Simulation summary

We ran r2SCAN on ordered W$_{0.25}$Mo$_{0.75}$N (space group P3m1) (P3m1 order with 6% unlike pairs) and found that its volume per atom is 10 Å³ per atom.
We ran RPBE on SnPdPtSi (space group Pmc2$_{1}$) and found that its volume per atom is 18 Å³ per atom.
When BiNbCaNaO$_{6}$ (space group F$\bar{4}$3m) is calculated with PBEsol, the mean density of states in a window of roughly ±0.2 eV centred on E$_{F}$ is 0.173 states/eV per atom.
When AlGaNP (space group Pmc2$_{1}$) (-1.5% biaxial strain in the (001) plane) is calculated with PBEsol, the ΔE vs. the undeformed cell is 5.663 meV/atom and the average in-plane stress (σ$_{xx}$ + σ$_{yy}$)/2 (tensile > 0) is -4.047 GPa.
We ran PBE on Ag3Cu3Al2 (space group R-3m) and found that its mean density of states in a window of roughly ±0.2 eV centred on E$_{F}$ is 0.268 states/eV per atom.
We ran rVV10 on ordered W$_{0.25}$Mo$_{0.75}$Te$_{2}$ (space group P$\bar{6}$m2) and found that its bulk modulus B is 40 GPa.
When AlGaPSb (space group P3m1) is calculated with GW (G0W0 from PBE), the calculated direct band gap is 0.769 eV.
When Ga$_{5}$P$_{2}$As$_{2}$Sb (space group R3m) is calculated with GFN1-xTB (tight binding), the Debye characteristic temperature from elastic data is 266.4 K.
When SnZnN$_{2}$ (space group F$\bar{4}$3m) is calculated with PBEsol, the E − E(R3m ordering) is 10.42 meV/atom.
When Sn$_{2}$LaBaO$_{6}$ (space group R32) is calculated with SevenNet-l3i5 (machine-learned potential), the volume per atom is 15 Å³ per atom.
We ran HSEsol on a sheet of GeS (+2.4% uniaxial strain in its plane, at right angles to a shortest lattice vector, other dimensions held) and found that its calculated electronic band gap is 2.0 eV.
As measured, unstrained GaTi3 (P63/mmc) has a volume of 16.54 Å³/atom (diffraction). We ran PET-OMat-S (machine-learned potential) on alpha2-GaTi$_{3}$ (-0.75% biaxial strain in the (0001) plane) and found that its volume per atom is 16 Å³ per atom.